Computed values

Measurements on LaCI (C2/m) find a band gap of 0 eV (a metal, no gap). When LaCI in No. 12 is calculated with r2SCAN, the computed band gap is 0.00 eV.
When Pa3Rh3Sb4 in I-43d is calculated with HSE06, the computed band gap is 0.91 eV.
When Li4Al2Ti5Nb4O25 in P1 is calculated with HSEsol, the computed band gap is 3.90 eV.
We ran HSE06 on Cd3Si6As8 in P4332 and found that its computed band gap is 1.86 eV.
We ran HSE06 on Ba₂SiSb₄ in No. 122 and found that its computed band gap is 0.52 eV.
When GdInWO₆ in No. 33 is calculated with r2SCAN, the computed band gap is 3.39 eV.
In the lab, BiCuOSe (P4/nmm) shows a band gap of 0.8 eV (ZrSiCuAs type, indirect). We ran HSE06 on bismuth copper selenium oxide (BiCuOSe) in No. 129 and found that its computed band gap is 1.13 eV.
When KLaNi₄P₄ in No. 129 is calculated with r2SCAN, the computed band gap is 0.00 eV.
We ran HSE06 on B₃As₂P in No. 119 and found that its computed band gap is 1.72 eV.
We ran HSE06 on K₈Al₂O₇ in No. 205 and found that its computed band gap is 3.38 eV.
We ran HSE06 on Sc₂Pt₂BiSb in No. 115 and found that its computed band gap is 0.52 eV.
When CsAsO₃ in No. 33 is calculated with r2SCAN, the computed band gap is 4.18 eV.
When NiZnAl₄ in No. 125 is calculated with r2SCAN, the computed band gap is 0.00 eV.
When TlNbO2F2 in P31m is calculated with DD-RSH-CAM with spin-orbit coupling, the computed band gap is 5.43 eV.
As measured, KSnSb (P63mc) has an optical gap of 0.54 eV (from a Tauc plot for an indirect gap, at an unstated temperature, by diffuse reflectance). We ran HSE06 on KSnSb in No. 186 and found that its computed band gap is 0.70 eV.
We ran HSE06 on Cs₄Zn₂SnGeTe₈ in No. 2 and found that its computed band gap is 1.23 eV.
We ran r2SCAN on TiMo₇ in No. 123 and found that its computed band gap is 0.00 eV.
We ran HSE06 on CuPN2 in I-42d and found that its computed band gap is 3.33 eV.
We ran G0W0 with spin-orbit coupling on Na₂SnCl₄ in No. 42 and found that its computed band gap is 3.86 eV.
When LiGa3Al6SnAs10 in R3m is calculated with HSE06, the computed band gap is 1.64 eV.
We ran r2SCAN on Sn4O2IBrF2 in Pmna and found that its computed band gap is 1.50 eV.
When chalcopyrite BeGeAs₂ is calculated with HSE06, the computed band gap is 1.30 eV.
When ZnThN₂ in No. 156 is calculated with HSE06, the computed band gap is 2.66 eV.
We ran r2SCAN on MgAuGa in No. 62 and found that its computed band gap is 0.00 eV.
When La₈Ga₂Ti₂O₁₉ in No. 6 is calculated with HSE06, the computed band gap is 4.05 eV.
When LaTcO5 in Cc is calculated with HSE06, the computed band gap is 2.51 eV.
When SnBi₂ in No. 164 is calculated with r2SCAN+rVV10, the computed band gap is 0.00 eV.
When GaAl3Sb4 in I-42m is calculated with DD-RSH-CAM with spin-orbit coupling, the computed band gap is 1.32 eV.
We ran HSE06 on scheelite hafnium germanate and found that its computed band gap is 6.25 eV.
When KBaYWO₆ in No. 216 is calculated with HSE06, the computed band gap is 3.94 eV.
We ran DD-r2SCANH with spin-orbit coupling on CdRh₂Se₄ in No. 227 and found that its computed band gap is 0.99 eV.
Measurements on SrTiO3 (Pm-3m) find a band gap of 3.25 eV (perovskite, indirect). When tausonite (strontium titanium oxide) is calculated with HSE06, the computed band gap is 3.34 eV.